First-principles data

With r²SCAN, we obtain for N₄O₃Si₃Y₂ melilite a K0 of 171 GPa.
With r2SCANh, we obtain for Mo₂O₈W [P-3m1, trigonal] a heat of formation of -2.01 eV/atom.
Calculations on CeMnO₆Te [P-31c, trigonal] with r2SCAN+U yield a modulus of elasticity in shear of 55 GPa and a Young's modulus E of 147 GPa.
With HSE06, we obtain for half-Heusler PtSnTi a computed bandgap energy of 1.33 eV.
With r2SCAN with independent particles and HSE06's gap, at 589 nm, we obtain for perovskite CaHfO₃ (gap: HSE06, wavelength: 589, thickness: 500) a refractive index at 589 nm (for photon energies below the direct gap) of 1.99 and a double refraction at 589 nm (if that is longer than the direct-gap wavelength) of 0.016.
With an optimally tuned hybrid (PBE-based, with a spin-orbit correction), we obtain for Cu₂KS₄Ta [Ama2, orthorhombic] a computed band gap indirectness (E_dir − Eg) from the optimally tuned hybrid of 0.03 eV.
Calculations on delafossite AgScO2 [R-3m] with HSE06 yield a highest Γ-point phonon frequency without LO–TO splitting (HSE06) of 643 cm⁻¹, a HSE06-calculated scattering efficiency S of the strongest Raman band above 50 cm⁻¹ of 131.3 10⁻⁹ per cm and steradian, a sum of HSE06 scattering efficiencies of all Raman peaks above 50 cm⁻¹ excluding longitudinal optical phonons of 155.5 10⁻⁹ per cm and steradian, a strongest-peak-to-total Raman area ratio A_peak/A_total (HSE06) of 84 % and a HSE06 Raman shift of the most intense line of 386 cm⁻¹.
With HSE06, we obtain for CuBeGaSe3 [Cm] a computed minimum direct energy gap of 1.85 eV.
With r²SCAN, we obtain for Cl₂Cu₃O₄Sr₂ [I4/mmm, tetragonal] a modulus of elasticity in shear of 32 GPa and a Young's modulus E of 83 GPa.
Calculations on O₃W [P2₁/c, monoclinic] with r2SCANh yield an atomic volume of 13.2 Å³/atom. Measurements on O3W (P4/nmm) find a volume of 13.83 Å³/atom (diffraction).
With r²SCAN, we obtain for half-Heusler GePtTi [F-43m, cubic] (temperature: 900, carriers: holes, doping: 19) an AMSET peak σS² along the most favorable axis divided by σS² along the least favorable axis at equal p-type doping and 900 K of 1.0, a figure of merit zT at 900 K and optimal hole doping, using an assumed value of κl of 1.89, a deformation potential E_def of the valence band of 1.1 eV, a clamped-ion permittivity ε∞ used for AMSET transport calculations of 17.4, an εs (AMSET input) of 22.5 and an effective PO phonon energy ħω_PO of 32 meV.
Calculations on GaLuO₆Zn₃ [R3m, rhombohedral] with r²SCAN yield a heat of formation of -2.23 eV/atom.